DFT results

Within WC, the orthorhombic AgCu2Pt(110) surface (space group Pmm2) (6.6 Å film) (remark: doubtful: it includes the strain energy of another functional's geometry) is found to have a γ_surf of 1.64 J/m^2.
α-quartz O2Si was studied in r2SCAN0+D4, where its calculated direct gap E_g,dir equals 9.118 eV. In experiments on O2Si (P42/mnm), the optical gap is 8.75 eV (single crystal, 290 K, optical absorption threshold).
Within PW91, rhombohedral Cu3InO2 (space group R-3m) is found to have an electronic DOS in a window of about ±0.4 eV centered on the Fermi energy of 0.073 states/eV per atom.
Within PBEsol, the rutile MoO2(001) surface (space group P4_2/mnm) (6.3 Å film) is found to have a mean nearest-neighbour (NN) spacing of 1.864 Å, a vertical distance between the film's topmost and bottommost nuclei of 4.641 Å and a separation of the closest pair of atoms of 1.846 Å.
Within SevenNet-0 (machine-learned potential), a neutral Ca monovacancy in tetragonal ordered RbCaAs0.5Sb0.5 (space group P4mm) (under +1.5% of biaxial strain in the (001) plane, 24-atom cell, from the pure elements) is found to have an E_form of 2.34 eV.
Within vdW-DF-cx, monoclinic H6HfTi3Zr2 (space group Pm) is found to have a mean atomic volume of 11.3 A^3/atom.
A neutral Se monovacancy (next to 3 Ge and 3 Sb) in a sheet of Ge2Sb2Se5 (36-atom cell) was studied in r2SCAN (remark: doubtful), where its electron work function equals 4.30 eV.
orthorhombic Hf2N5TiWZr (space group Imm2) was studied in LDA, where its ΔH_f equals -2.02 eV per atom.